Simulation summary

compound	symmetry	system	theory	remark	result	lab value
tetragonal HfZrGeTiO8	I-4	lattice parameters set to HfZrGeSiO8 values	DFT (r2SCAN)	-	calculated energy band gap 3.69 eV	-
tetragonal RuSrO3	I4/mcm	-0.75% biaxial strain parallel to (001)	PET-OMat-S (machine-learned potential)	-	elastic strain energy 1.082 meV/atom; average in-plane stress (tensile positive) -1.851 GPa	-
rhombohedral InBP2	R3m	-	PBE+D4	doubtful	electronic density of states near the Fermi level (within about 0.2 eV) 0.055 states/eV per atom	-
NaY2CuS4	Cmcm	+0.75% uniaxial strain along [001]	DFT-PBEsol	-	V/N 21.0 Å3/atom	-
cubic Sn3SiGe4	P-43m	-	DFT (r2SCAN)	doubtful: so small a gap may close between the k-points	calculated energy band gap 0.07 eV	-
Ta2O5	I4/mmm	at 3 GPa	DFT-PBE	-	V/N 18.9 Å3/atom	Ta2O5 (Pmmm) at ambient pressure: volume 12.73 Å³/atom (diffraction)
zinc-blende InSb	F-43m	-	DFT-PBEsol	-	V/N 34.7 Å3/atom	volume 34.12 Å³/atom (diffraction)
hexagonal ScBN2	P-6m2	lattice parameters set to AlBN2 values	hybrid DFT (HSE06)	-	calculated energy band gap 0.00 eV	-
monoclinic NbYLi4N4	P2/m	-	PET-OMat-S (machine-learned potential)	-	wavenumber of the lowest-lying optical phonon at the Brillouin zone centre (negative if imaginary) -227.8 1/cm	-
Pb2Si3C3Sn2	R3m	-	rev-vdW-DF2	-	electronic density of states near the Fermi level (within about 0.2 eV) 0.322 states/eV per atom	-
rhombohedral FeGaO3	R32	+2.4% biaxial strain parallel to (11-20)	DFT-PBEsol	not the ground state	net spin moment 1.00 μ_B/atom	unstrained FeGaO3 (orthorhombic Pc2_1n, Pna21): saturation moment per atom 0.09 μB (ceramic, 5 K, vibrating sample magnetometry)
monoclinic SnGe3S4	Pm	-	GW (G₀W₀@PBEsol)	-	calculated minimum direct band gap 1.559 eV	Ge0.75Sn0.25S (Pnma): smallest direct gap 1.43 eV (nanostructure, diffuse reflectance)
orthorhombic Pb8HgAu	C222	-	AM05	doubtful	density of states at the Fermi level 0.368 states/eV per atom	-
orthorhombic ZrPbO3	Cmcm	-	DFT-PBEsol	-	electron band mass 0.30 m_e	-
orthorhombic SiSn	Iba2	-	DFT (r2SCAN)	-	V/N 24.7 Å3/atom	-
hexagonal TiHfN2	P-6m2	-	SevenNet-l3i5 (machine-learned potential)	without LO-TO splitting	top zone-centre optical mode 739 1/cm	-
antifluorite K2O	Fm-3m	uniaxial strain ε = +0.8% along [111]	PET-OMAD-S (machine-learned potential)	-	wavenumber of the lowest-lying optical phonon at the Brillouin zone centre (negative if imaginary) 153.0 1/cm	-
trigonal Ge4S5Se3	P3m1	shear strain of +2.4% between the [1-100] and [0001] directions	PBE+D3(BJ)	-	avg. NN distance rNN 2.466 Å; minimum first-shell coordination distance d_min of Se 2.526 Å; longest Se bond length in the first coordination shell 2.544 Å	-
tetragonal NiPtMn2	P4/mmm	-	DFT-PBEsol	not the ground state	electronic density of states near the Fermi level (within about 0.2 eV) 0.737 states/eV per atom; Fermi velocity averaged over the Fermi surface 3.909 10⁵ m/s; spin polarisation in the vicinity of the Fermi level -14.29 %; Hill shear modulus 72.62 GPa; aggregate Young's modulus Y (VRH) 188.3 GPa; elastic stiffness constant C11 213.0 GPa	-
Cd2Ga3Al3	P-4m2	-	DFT-PBEsol	-	electronic density of states near the Fermi level (within about 0.2 eV) 0.374 states/eV per atom	-
tetragonal Ti2Pb3O7	I4/mmm	-	DFT (r2SCAN)	-	ΔHf -2.27 eV atom⁻¹	-
TiNbBr6	Fm-3m	at 1 GPa	DFT (LDA)	-	net spin moment 0.00 μ_B/atom	-
MgZnO2	Pmn21	-	PET-MAD-S 1.6 (machine-learned potential)	-	V/N 12.3 Å3/atom	-
hexagonal GaAs	P6_3/mmc	-	SevenNet-0 (machine-learned potential)	-	Debye characteristic temperature from elastic data 118.2 K	GaAs (cubic, F-43m): Debye temperature 344 K